DFT results

PBEsol run on CsCl-type CoBe finished: net spin moment = 0.19 Bohr magnetons per atom
PBE run on Co₃Ti₃Si₂Ge (space group P6̄) finished: net spin moment = 0.05 Bohr magnetons per atom
PBEsol run on L12 FeNi₃ (space group Pm3̄m) finished: net spin moment = 1.18 Bohr magnetons per atom; vs observed: saturation moment per atom 1.22 μB (single crystal, 300 K, atomically ordered, volume magnetization)
PBEsol run on Fe2PtNi (space group Pmmm), (110) surface, 6.3 Å film finished: net spin moment = 1.69 Bohr magnetons per atom
LDA run on VZrAs₂Cl₂ (space group Pm) finished: net spin moment = 0.11 Bohr magnetons per atom
revPBE run on MnRh, (110) film, about 8 Å thick, with Re for the outermost Mn finished: net spin moment = 0.72 Bohr magnetons per atom
LDA run on L21 AlAu₂Mn finished: net spin moment = 0.96 Bohr magnetons per atom; vs observed: saturation moment per atom 1.05 μB (L2_1)
r2SCAN run on MoFeSi₂, film with its surfaces parallel to the (001) planes, slab thickness of about 9 Å, indexed in the ordered cell, Mo atoms nearest the surface replaced with Ta finished: net spin moment = 0.57 Bohr magnetons per atom
rev-vdW-DF2 run on SnVSe₄ (space group P2/m), nanosheet, number of layers: 2 finished: net spin moment = 0.05 Bohr magnetons per atom
PBE run on MoWGe₂Si₂, film with its surfaces parallel to the (100) planes, slab thickness of about 8 Å, indexed in the ordered cell, Ge atoms nearest the surface replaced with V finished: net spin moment = 0.15 Bohr magnetons per atom
LDA run on AlFe (space group Pm-3m), (110) surface, 4.0 Å film finished: net spin moment = 0.93 Bohr magnetons per atom
PBE run on Mn2Sb (space group P4/nmm), (100) surface, 7.7 Å film (remark: not the ground state) finished: net spin moment = 1.87 Bohr magnetons per atom
PBEsol run on (010)-oriented Fe₃Mn₂ surface (space group Fmmm), slab thickness = 5.9 Å (remark: doubtful) finished: net spin moment = 1.78 Bohr magnetons per atom
PBE run on (101̄0)-oriented B35 FeGe surface, slab thickness = 14.3 Å finished: net spin moment = 0.78 Bohr magnetons per atom
revPBE run on (100)-oriented CuNi surface (space group C2/m), slab thickness = 4.0 Å finished: net spin moment = 0.12 Bohr magnetons per atom
LDA run on (100)-oriented rutile VO₂ surface, slab thickness = 4.6 Å finished: net spin moment = 0.33 Bohr magnetons per atom
revPBE run on CoCl₂ (space group P3̄m1), nanosheet, number of layers: 3 finished: net spin moment = 1.00 Bohr magnetons per atom
HSE06 run on antiferrodistortive TiEuO₃ finished: net spin moment = 1.40 Bohr magnetons per atom; vs observed: saturation moment per atom 1.386 μB (powder, in a saturating field, 1.3 K, saturation magnetisation above 1.4 T)
PBEsol run on (110)-oriented beta-Co surface, slab thickness = 7.4 Å finished: net spin moment = 1.70 Bohr magnetons per atom
PBEsol run on L12 MnPt3 (space group Pm-3m), (111) surface, 20.1 Å film finished: net spin moment = 1.07 Bohr magnetons per atom
r2SCAN run on AlNiMnSi (space group F4̄3m) finished: net spin moment = 0.06 Bohr magnetons per atom
PBEsol run on (112̄0)-oriented PtNi surface (space group R3̄m), slab thickness = 5.3 Å finished: net spin moment = 0.59 Bohr magnetons per atom
LDA run on NiFe (space group P4/nmm) finished: net spin moment = 1.53 Bohr magnetons per atom; vs observed: Fe0.5Ni0.5 (alloy, Fm-3m): saturation moment per atom 1.65 μB (magnetisation)
PBEsol run on B2 NiMn (space group Pm-3m), (110) surface, 8.1 Å film finished: net spin moment = 2.16 Bohr magnetons per atom
PBEsol run on (101̄0)-oriented AgCo surface (space group P6₃/mmc), slab thickness = 9.2 Å finished: net spin moment = 0.82 Bohr magnetons per atom
r2SCAN run on (112̄0)-oriented Zn₄MnSe₅ surface (space group R3m), slab thickness = 8.2 Å finished: net spin moment = 0.50 Bohr magnetons per atom
revTPSS run on Ti₂SrB₂O₇ (space group R32) finished: net spin moment = 0.17 Bohr magnetons per atom
PW91 run on Cu2Sb-type MnAlGe (space group P4/nmm), (001) surface, 5.8 Å film finished: net spin moment = 0.77 Bohr magnetons per atom
r2SCAN run on (010)-oriented FeMnP₂ surface (space group Pmn2₁), slab thickness = 15.5 Å finished: net spin moment = 0.73 Bohr magnetons per atom
PBEsol run on (100)-oriented CuAg₂Co surface (space group Ama2), slab thickness = 4.3 Å finished: net spin moment = 0.39 Bohr magnetons per atom
r2SCAN run on Fe₂Sr₃O₅ (space group Immm) finished: net spin moment = 0.67 Bohr magnetons per atom
r2SCAN run on CoNiCu (space group Imm2) finished: net spin moment = 0.88 Bohr magnetons per atom